ZrBi (space group P4/nmm), (110)-oriented surface, 11.2 Å thick layer by LDA -> work function 4.35 eV
U2Ru2Sn (space group P4/mbm), (100)-oriented surface, 3.7 Å thick layer by GGA-PBEsol -> work function 3.25 eV
MnP-type iridium monosilicide (space group Pnma), (010)-oriented surface, 6.5 Å thick layer by LDA -> work function 4.86 eV [experiment: IrSi (Pnma): work function 5.08 eV (photoemission in UHV)]
Cu8Si (space group I4/mmm), (110)-oriented surface, 16.0 Å thick layer by r²SCAN -> work function 4.53 eV
FeCo5Al4, (110) slab, thickness ~8 Å, Sn replacing the outermost Al atoms by HSE06 (remark: doubtful) -> work function 4.25 eV
quicksilver (Hg) (space group P6_3/mmc), (10-10)-oriented surface, 11.0 Å thick layer by GGA-PBEsol -> work function 4.61 eV [experiment: Hg (solid, R-3m): work function 4.49 eV (83 to 234 K, photoelectric threshold)]
SrAuAg (space group Pnma), (110)-oriented surface, 7.9 Å thick layer by GGA-PBEsol -> work function 3.40 eV
TaTi4C5 (space group I4/m), (001) surface, 8.7 Å film by r²SCAN -> work function 4.12 eV
Ba6Sr8Ni (space group R-3), (11-20)-oriented surface, 11.3 Å thick layer by GGA-PBEsol -> work function 2.44 eV
WHg2TlF6 (space group Immm), (001) surface, 9.7 Å film by r²SCAN+SOC -> work function 4.15 eV
In2AlAs3 (space group P-3m1), (10-10)-oriented surface, 6.8 Å thick layer by HSE06 -> work function 4.27 eV
Ru2Ir (space group P-3m1), (10-10)-oriented surface, 9.4 Å thick layer by LDA -> work function 5.09 eV
AuPb3 (space group I-42m), (110)-oriented surface, 8.5 Å thick layer by HSE12s -> work function 3.68 eV
ditungsten trinitride (W2N3) (space group P6_3/mmc), two-dimensional structure, layer count 1 by rVV10 -> work function 7.08 eV
Ni3CuAl2 (space group P4/mmm), (110) surface, 4.1 Å film by HISS -> work function 4.76 eV
Hf2Ta2C3 (space group C2/m), (001)-oriented surface, 10.6 Å thick layer by rev-vdW-DF2 -> work function 4.16 eV
Ir3PtGa4 (space group P4/mmm), (110)-oriented surface, 10.3 Å thick layer by HSE06 -> work function 5.03 eV
LaYCu2Si2, (11-20) slab, film thickness ~8 Å, plane indexed on the ordered lattice, Au replacing the outermost Cu atoms by r²SCAN -> work function 3.64 eV
RuRh (space group P-3m1), (0001)-oriented surface, 17.1 Å thick layer by GGA-PBEsol -> work function 5.21 eV
Sc5ZrIn4 (space group P4/mmm), (101)-oriented surface, 9.7 Å thick layer by HSE06 -> work function 3.50 eV
W2Fe3P (space group P6_3/mmc), (10-10)-oriented surface, 8.2 Å thick layer by GGA-PBEsol -> work function 4.77 eV
nickel diselenide (NiSe2) (space group P-3m1), two-dimensional structure, 2L by HSE06+D3(BJ) (remark: doubtful: this k-mesh is coarse for a metal) -> work function 4.96 eV
NiAgF2 (space group R-3m), (11-20) surface, 4.4 Å film by r²SCAN -> work function 3.59 eV
Nb2W2Mo (space group Fmm2), (010)-oriented surface, 6.8 Å thick layer by LDA -> work function 4.56 eV